Computed values

At the r²SCAN+U level, Sc3VO6 (R-3, rhombohedral) (remark: the magnetic order is undecided) shows a site magnetic moment (max.) of 1.55 Bohr magnetons, a saturation magnetization of 0.20 T and a lowest energy among non-FM spin configurations, referenced to FM of 0.0 meV per magnetic atom.

Experiment gives CuV2O6 (P-1) an ordered moment of 0.7 μB (triclinic, for Cu, 0 K, powder neutron diffraction with NMR extrapolation). At the r²SCANh level, CuV2O6 (P-1) (remark: the magnetic order is undecided) shows a site magnetic moment (max.) of 0.72 Bohr magnetons, a saturation magnetization of 0.11 T and a lowest energy among non-FM spin configurations, referenced to FM of 0.0 meV per magnetic atom.

At the r²SCAN level, Gd3Ni6Si2 (Im-3m, cubic) shows a site magnetic moment (max.) of 7.07 Bohr magnetons, a saturation magnetization of 0.00 T, a magnitude of the spin polarisation of the Fermi-level density of states of 0.00 % and a lowest energy among non-FM spin configurations, referenced to FM of -13 meV per magnetic atom.

According to r²SCAN, Ba6PdPt (P-31c) (remark: the magnetic order is undecided) has a site magnetic moment (max.) of 0.02 Bohr magnetons, a saturation magnetization of 0.02 T and a magnitude of the spin polarisation of the Fermi-level density of states of 10 %.

At the r²SCAN level, Fe2Co4GaSi (R-3m) shows a site magnetic moment (max.) of 3.00 Bohr magnetons, a saturation magnetization of 1.44 T, a magnitude of the spin polarisation of the Fermi-level density of states of 100 % and a lowest energy among non-FM spin configurations, referenced to FM of 181 meV per magnetic atom.

At the r²SCAN level, Fe3Co3Ga2B (P-62m, hexagonal) shows a site magnetic moment (max.) of 2.78 Bohr magnetons, a saturation magnetization of 1.42 T, a magnitude of the spin polarisation of the Fermi-level density of states of 67 % and a lowest energy among non-FM spin configurations, referenced to FM of 38 meV per magnetic atom.

According to r²SCAN, MnNi5 (Cmmm, orthorhombic) has a site magnetic moment (max.) of 3.53 Bohr magnetons, a saturation magnetization of 1.24 T, a magnitude of the spin polarisation of the Fermi-level density of states of 50 % and a lowest energy among non-FM spin configurations, referenced to FM of 54 meV per magnetic atom.

At the r²SCAN level, Co5Si2B (I4/mcm, tetragonal) shows a site magnetic moment (max.) of 1.44 Bohr magnetons, a saturation magnetization of 0.76 T and a magnitude of the spin polarisation of the Fermi-level density of states of 35 %.

At the r²SCAN level, Fe6Si2B (P-62m) shows a site magnetic moment (max.) of 2.45 Bohr magnetons, a saturation magnetization of 1.61 T, a magnitude of the spin polarisation of the Fermi-level density of states of 47 % and a lowest energy among non-FM spin configurations, referenced to FM of 60 meV per magnetic atom.

At the r²SCAN level, CrVO4-type TiPO4 shows a site magnetic moment (max.) of 0.66 Bohr magnetons, a saturation magnetization of 0.00 T and a lowest energy among non-FM spin configurations, referenced to FM of -38 meV per magnetic atom.

In the lab, Ba3CrS5 (hexagonal, dimerized face-sharing CrS6 chains, P-62c) shows an ordered moment of 1.03 μB (for Cr, 4 K, neutron powder diffraction). According to r²SCAN, Ba3CrS5 (P63/mcm, hexagonal) has a site magnetic moment (max.) of 2.72 Bohr magnetons, a saturation magnetization of 0.00 T, a magnitude of the spin polarisation of the Fermi-level density of states of 0.00 % and a lowest energy among non-FM spin configurations, referenced to FM of -35 meV per magnetic atom.

At the r²SCAN level, CaUPt2Ge2 (Imm2, orthorhombic) shows a site magnetic moment (max.) of 2.20 Bohr magnetons, a saturation magnetization of 0.00 T, a magnitude of the spin polarisation of the Fermi-level density of states of 0.00 % and a lowest energy among non-FM spin configurations, referenced to FM of -25 meV per magnetic atom.

According to r²SCAN+U, NiTiTeO6 (P312) has a site magnetic moment (max.) of 1.76 Bohr magnetons, a saturation magnetization of 0.00 T and a lowest energy among non-FM spin configurations, referenced to FM of -4 meV per magnetic atom.

At the r²SCAN+U level, BaMo2O3(PO4)(P2O7) (Cc, monoclinic) (remark: the magnetic order is undecided) shows a site magnetic moment (max.) of 0.40 Bohr magnetons, a saturation magnetization of 0.04 T and a lowest energy among non-FM spin configurations, referenced to FM of -1 meV per magnetic atom.

At the r²SCAN+U level, Ti2VO4 (Fdd2) shows a site magnetic moment (max.) of 2.00 Bohr magnetons, a saturation magnetization of 0.16 T and a lowest energy among non-FM spin configurations, referenced to FM of 3 meV per magnetic atom.

According to r²SCAN+rVV10, Sc5Te4 (I4/m, tetragonal) (remark: the magnetic order is undecided) has a site magnetic moment (max.) of 0.64 Bohr magnetons, a saturation magnetization of 0.21 T, a magnitude of the spin polarisation of the Fermi-level density of states of 30 % and a lowest energy among non-FM spin configurations, referenced to FM of 4 meV per magnetic atom.

According to r²SCAN+U, Na4Ni3Sb2O10 (C2/m, monoclinic) has a site magnetic moment (max.) of 1.69 Bohr magnetons, a saturation magnetization of 0.00 T and a lowest energy among non-FM spin configurations, referenced to FM of -2 meV per magnetic atom.

According to r²SCAN+U+rVV10, MnVO4 (Cmcm, orthorhombic) has a site magnetic moment (max.) of 3.35 Bohr magnetons, a saturation magnetization of 0.00 T and a lowest energy among non-FM spin configurations, referenced to FM of -42 meV per magnetic atom.

According to r²SCAN+U, SrCuO2(O2) (P-1, triclinic) has a site magnetic moment (max.) of 0.30 Bohr magnetons, a saturation magnetization of 0.00 T and a lowest energy among non-FM spin configurations, referenced to FM of -34 meV per magnetic atom.

According to r²SCAN, Mn2GaB2 (Cmmm, orthorhombic) has a site magnetic moment (max.) of 2.81 Bohr magnetons, a saturation magnetization of 0.00 T, a magnitude of the spin polarisation of the Fermi-level density of states of 0.00 % and a lowest energy among non-FM spin configurations, referenced to FM of -123 meV per magnetic atom.

At the r²SCAN level, Ta2Ni3Si (P63/mmc, hexagonal) shows a site magnetic moment (max.) of 0.57 Bohr magnetons, a saturation magnetization of 0.44 T, a magnitude of the spin polarisation of the Fermi-level density of states of 5 % and a lowest energy among non-FM spin configurations, referenced to FM of 17 meV per magnetic atom.

Experimentally, Co2CrGa (Fm-3m) has a saturation moment per atom of 0.752 μB (at 4.2 or 5 K). At the r²SCAN level, L21 Co2CrGa shows a site magnetic moment (max.) of 1.65 Bohr magnetons, a saturation magnetization of 0.79 T, a magnitude of the spin polarisation of the Fermi-level density of states of 66 % and a lowest energy among non-FM spin configurations, referenced to FM of 5 meV per magnetic atom.

According to r²SCAN+U, AgNiCo3O8 (C2/m) has a site magnetic moment (max.) of 1.09 Bohr magnetons, a saturation magnetization of 0.00 T and a lowest energy among non-FM spin configurations, referenced to FM of -18 meV per magnetic atom.

At the r²SCAN level, Y6AlSi2 (P-62m, hexagonal) shows a site magnetic moment (max.) of 0.42 Bohr magnetons, a saturation magnetization of 0.24 T, a magnitude of the spin polarisation of the Fermi-level density of states of 88 % and a lowest energy among non-FM spin configurations, referenced to FM of 30 meV per magnetic atom.

At the r²SCAN level, CoZn2 (I41/amd, tetragonal) shows a site magnetic moment (max.) of 1.71 Bohr magnetons, a saturation magnetization of 0.51 T, a magnitude of the spin polarisation of the Fermi-level density of states of 33 % and a lowest energy among non-FM spin configurations, referenced to FM of 38 meV per magnetic atom.

According to r²SCAN, Ba3Ni2O6 (I4/mmm, tetragonal) (remark: the magnetic order is undecided) has a site magnetic moment (max.) of 0.92 Bohr magnetons, a saturation magnetization of 0.00 T, a magnitude of the spin polarisation of the Fermi-level density of states of 0.00 % and a lowest energy among non-FM spin configurations, referenced to FM of -3 meV per magnetic atom.

At the r²SCAN level, Cu4FeGe2S7 (C2, monoclinic) shows a site magnetic moment (max.) of 3.20 Bohr magnetons, a saturation magnetization of 0.00 T and a lowest energy among non-FM spin configurations, referenced to FM of -6 meV per magnetic atom.

According to HSE, Cu2Mg(PO4)2 (P21/c, monoclinic) has a site magnetic moment (max.) of 0.76 Bohr magnetons, a saturation magnetization of 0.00 T and a lowest energy among non-FM spin configurations, referenced to FM of -2 meV per magnetic atom.

At the r²SCAN+U level, Fe7Ti3O15 (Cc, monoclinic) shows a site magnetic moment (max.) of 3.93 Bohr magnetons, a saturation magnetization of 0.00 T and a lowest energy among non-FM spin configurations, referenced to FM of -77 meV per magnetic atom.

At the r²SCAN level, Mn3Fe (Pmmm, orthorhombic) shows a site magnetic moment (max.) of 3.63 Bohr magnetons, a saturation magnetization of 1.22 T and a magnitude of the spin polarisation of the Fermi-level density of states of 34 %.

According to r²SCAN+rVV10, Hf3Ir (I-42m, tetragonal) (remark: the magnetic order is undecided) has a site magnetic moment (max.) of 0.07 Bohr magnetons, a saturation magnetization of 0.02 T, a magnitude of the spin polarisation of the Fermi-level density of states of 7 % and a lowest energy among non-FM spin configurations, referenced to FM of 1 meV per magnetic atom.

According to r²SCANh, RbPd3O6 (C2/m, monoclinic) (remark: the magnetic order is undecided) has a site magnetic moment (max.) of 0.57 Bohr magnetons, a saturation magnetization of 0.00 T and a lowest energy among non-FM spin configurations, referenced to FM of -1 meV per magnetic atom.